Calculated properties

crystal	symmetry	case	method	remark	maximum zone-center phonon frequency (no LO-TO splitting) [1/cm]	expt.
w-indium nitride	-	+1.5% biaxial strain in the (10-10) plane, other dimensions held	GFN1-xTB (tight binding)	without LO-TO splitting	419	InN (F-43m): highest zone-centre phonon 457 cm⁻¹ (film, Raman scattering)
CoSrAsO2	P4/mmm	-	PET-OMat-S (machine-learned potential)	without LO-TO splitting	327	-